When Zn₈S₄Se₃Te (P3m1, no. 156) is calculated with GLLB-SC, the hole mass (harmonic mean over directions) is 0.325 m_e. When Cs₂LiLaCl₆ (P4/mmm, no. 123) (ordering with P4/mmm symmetry, 67% of pairs unlike) is calculated with GGA-PBE, the density is 3.178 g/cm³ and the mean distance to the nearest neighbour is 2.921 Å. Measurements on Cs2LiLaCl6 (elpasolite, Fm-3m) find a density of 3.3 g/cm³ (single crystal, Ce-doped). We ran LDA on FeCo₃Pd₂ (P3m1, no. 156) (remark: doubtful: it includes the strain energy of another functional's geometry) and found that its formation energy is 0.11 eV per atom. We ran PBE+D3(BJ) on Al₂S₃ (P-3m1, no. 164) and found that its volume is 18.1 Å³ per atom. We ran r²SCAN on Ta₄AlC₃ (P6₃/mmc, no. 194) ((0001) biaxial strain, ε = +1.2%) and found that its lattice constant a is 3.162 Å, its lattice constant c is 23.95 Å, its density is 12.60 g/cm³, its mean distance to the nearest neighbour is 2.284 Å, its shortest distance from Ta to its first shell of neighbours is 2.178 Å and its longest distance from Ta to its first shell of neighbours is 2.257 Å. Experimentally, unstrained Ta4AlC3 (P63/mmc) has a = 3.112, c = 24.111 Å (293 K, diffraction). Experimentally, unstrained Ta4AlC3 (β (413 MAX phase), P63/mmc) has a density of 13.2 g/cm³ (theoretical density from lattice parameters). When ordered Sn₀.₂Si₀.₈C (P3m1, no. 156) is calculated with GLLB-SC, the computed smallest direct gap is 3.015 eV. When Ir₃Ag₃Sb₂ (P4mm, no. 99) is calculated with GGA-PBEsol, the density is 14.00 g/cm³, the mean distance to the nearest neighbour is 2.781 Å, the lattice constant a is 4.058 Å, the lattice constant c is 8.235 Å and the mean distance from the Ir site to its first shell of neighbours is 2.808 Å. When PbSnCl₄ (R-3m, no. 166) ((11-20) biaxial strain, ε = -3.6%) is calculated with PBE0@PBE, the computed band gap is 4.50 eV. When ordered In₀.₅Ga₀.₅As (P3m1, no. 156) is calculated with GGA-PBE, the volume is 26.7 Å³ per atom. When CaSrRu2O6 (Imm2) is calculated with revPBE, the net magnetic moment is 0.37 μB per atom. When orthorhombic MgSiN₂ ((001) biaxial strain, ε = +0.8%) is calculated with GGA-PBE, the lattice constant a is 5.351 Å, the lattice constant b is 6.547 Å, the lattice constant c is 5.005 Å, the density is 3.046 g/cm³, the mean distance to the nearest neighbour is 1.841 Å and the shortest distance from Mg to its first shell of neighbours is 2.089 Å. Measurements on MgSiN2 (Pna21) find a = 5.272, b = 6.473, c = 4.986 Å (300 K, time-of-flight neutron powder diffraction, on the paper's own axes). Measurements on unstrained MgSiN2 (Pna21) find a density of 3.12 g/cm³ (X-ray density, X-ray powder diffraction). When MnMo2CoGe2 (P3m1) is calculated with vdW-DF-cx, the net magnetic moment is 0.50 μB per atom. We ran PBE+SOC on ordered Cd₀.₅Zn₀.₅Te (P3m1, no. 156) ((0001) biaxial strain, ε = -1.5%) and found that its computed smallest direct gap is 0.549 eV. When MnCdC₂O₆ (R-3, no. 148) is calculated with GGA-PBEsol, the volume is 10.7 Å³ per atom. When SnHf₃O₈ (P3m1, no. 156) ((0001) biaxial strain, ε = +0.8%) is calculated with LDA, the lattice constant a is 6.321 Å, the lattice constant c is 10.12 Å, the density is 3.711 g/cm³, the mean distance to the nearest neighbour is 1.920 Å, the shortest distance from Hf to its first shell of neighbours is 1.910 Å and the longest distance from Hf to its first shell of neighbours is 1.928 Å. We ran HSE06@PBE on GeSi3O8 (Cmmm) (+1.12% shear strain between [010] and [001]) and found that its computed band gap is 5.93 eV.